DFT results

According to HSE, CdMgTe2 [P4/mmm] has a density of electronic states g(E) within roughly 0.2 eV on either side of the Fermi level of 0.227 states/eV per atom and a Fermi-surface average of v_F of 3.613 10⁵ m/s. At the HSE level, Sr2ZnCd3Al2Si2 [C2] shows a density of electronic states g(E) within roughly 0.2 eV on either side of the Fermi level of 0.212 states/eV per atom. According to DFT-LDA, the calcium palladium nickel phosphide CaPdNiP2 [I-4m2] (uniaxial strain ε = +1.2% along [001]) has a density of electronic states g(E) within roughly 0.2 eV on either side of the Fermi level of 0.443 states/eV per atom. At the HSE level, Ir2CdGa intermetallic [P4/mmm] shows a density of electronic states g(E) within roughly 0.2 eV on either side of the Fermi level of 0.214 states/eV per atom, a Fermi-surface average of v_F of 10.06 10⁵ m/s, an arithmetic mean of the Voigt and Reuss shear moduli of 90.94 GPa, a VRH Young's modulus of 237.7 GPa, a single-crystal elastic constant C11 of 321.5 GPa and a single-crystal elastic constant C12 of 151.2 GPa. According to HSE, V3Zn [Pm-3n] has a density of electronic states g(E) within roughly 0.2 eV on either side of the Fermi level of 1.077 states/eV per atom, a single-crystal elastic constant C11 of 174.6 GPa, a single-crystal elastic constant C12 of 185.1 GPa and a single-crystal elastic constant C44 of -20.02 GPa. According to HSEsol+SOC, SnPbSi [P-3m1] (on the lattice of SnGeSi) has a density of electronic states g(E) within roughly 0.2 eV on either side of the Fermi level of 0.250 states/eV per atom. According to WC, ZrVAl2 [P4/mmm] (on the lattice of TiVAl2) has a density of electronic states g(E) within roughly 0.2 eV on either side of the Fermi level of 0.611 states/eV per atom and a Fermi-surface average of v_F of 4.059 10⁵ m/s. At the LDA+U level, Sr2Cr3As2O2 [I-4m2] (pressure: 12 GPa) shows a density of electronic states g(E) within roughly 0.2 eV on either side of the Fermi level of 0.249 states/eV per atom, a spin polarisation near the Fermi level of 0.32 % and a largest atomic spin magnetic moment of 3.711 μB. When Sr2Cr3As2O2 (I4/mmm) at ambient pressure is measured, the ordered moment is 3.1 μB (for Cr, 4 K, neutron powder diffraction). At the GGA-PBEsol level, CoIn intermetallic [Pm-3m] (constrained to the RhIn lattice) shows a density of electronic states g(E) within roughly 0.2 eV on either side of the Fermi level of 0.968 states/eV per atom, a Fermi-surface average of v_F of 3.226 10⁵ m/s, a spin polarisation near the Fermi level of -12.65 % and a largest atomic spin magnetic moment of 0.612 μB. At the GGA-PBEsol level, Ru2PtAl3 [Cmmm] (at 3 GPa) shows a density of electronic states g(E) within roughly 0.2 eV on either side of the Fermi level of 0.268 states/eV per atom. At the HSE level, Zr4Si2CN [P-3m1] shows a density of electronic states g(E) within roughly 0.2 eV on either side of the Fermi level of 0.303 states/eV per atom, an arithmetic mean of the Voigt and Reuss shear moduli of 103.6 GPa, a VRH Young's modulus of 258.9 GPa, a single-crystal elastic constant C11 of 275.9 GPa, a single-crystal elastic constant C12 of 105.3 GPa and a single-crystal elastic constant C13 of 120.7 GPa. According to r²SCAN+rVV10, Re2S3Se [Pm] has a density of electronic states g(E) within roughly 0.2 eV on either side of the Fermi level of 0.276 states/eV per atom. At the HSE level, MoRu4Co intermetallic [R3] ((0001) biaxial strain, ε = +1.6%) shows a density of electronic states g(E) within roughly 0.2 eV on either side of the Fermi level of 0.915 states/eV per atom, an E_strain of 11.73 meV atom⁻¹ and an avg. in-plane stress (+ = tension) of 8.684 GPa. At the r²SCAN-L level, germanium-I shows a density of electronic states g(E) within roughly 0.2 eV on either side of the Fermi level of 0.007 states/eV per atom. At the r²SCAN-L level, the copper tin sulfide CuSnS3 [R-3] (uniaxial strain ε = -2.25% along [0001]) shows a density of electronic states g(E) within roughly 0.2 eV on either side of the Fermi level of 0.766 states/eV per atom. According to GGA-PBEsol, ordered PbGe0.5Sn0.5 [P3m1] has a density of electronic states g(E) within roughly 0.2 eV on either side of the Fermi level of 0.198 states/eV per atom. According to r²SCAN+SOC, ZrTaSeTe3 [P3m1] ((0001) biaxial strain, ε = +0.5%) has a density of electronic states g(E) within roughly 0.2 eV on either side of the Fermi level of 0.487 states/eV per atom. According to HISS+SOC, InSn [P-1] has a density of electronic states g(E) within roughly 0.2 eV on either side of the Fermi level of 0.412 states/eV per atom and a Fermi-surface average of v_F of 14.25 10⁵ m/s. At the BEEF-vdW level, chi-WCo3 (+3% equibiaxial strain in (10-10), other strain components zero) shows a density of electronic states g(E) within roughly 0.2 eV on either side of the Fermi level of 0.760 states/eV per atom, a spin polarisation near the Fermi level of -13.50 %, a largest atomic spin magnetic moment of 0.495 μB, an E_strain of 37.88 meV atom⁻¹ and an avg. in-plane stress (+ = tension) of 16.12 GPa. According to rev-vdW-DF2, Ta2W4Mo [R-3m] has a density of electronic states g(E) within roughly 0.2 eV on either side of the Fermi level of 0.401 states/eV per atom. According to rSCAN, Ru2NiAl3 intermetallic [P-3m1] ((0001) biaxial strain, ε = +1.5%) has a density of electronic states g(E) within roughly 0.2 eV on either side of the Fermi level of 0.225 states/eV per atom. At the MS-PBEl level, LaAg2Al3 intermetallic [P6/mmm] shows a density of electronic states g(E) within roughly 0.2 eV on either side of the Fermi level of 0.287 states/eV per atom. At the HSE level, Ti4AuCu intermetallic [P4/mmm] shows a density of electronic states g(E) within roughly 0.2 eV on either side of the Fermi level of 0.311 states/eV per atom. According to HSE, the palladium platinum fluoride PdPtF6 [R-3] (uniaxial strain ε = +0.5% along [0001]) (remark: doubtful: it relaxed to a cell whose proportions differ from the given one's by over 8%) has a density of electronic states g(E) within roughly 0.2 eV on either side of the Fermi level of 0.562 states/eV per atom, an E_strain of 0.034 meV atom⁻¹ and a uniaxial tensile stress (negative in compression) of 0.172 GPa.